DFT results

Formula	Symmetry	Case	experiment	Method	Atomic volume [Å³ per atom]
Hf3Zr2C5	C2/m	+1.6% uniaxial strain along [001]	-	PET-OMat-S (machine-learned potential)	12.9
rock-salt NaF	Fm-3m	-	volume 12.49 Å³/atom (341 K, diffraction)	PBEsol	12.4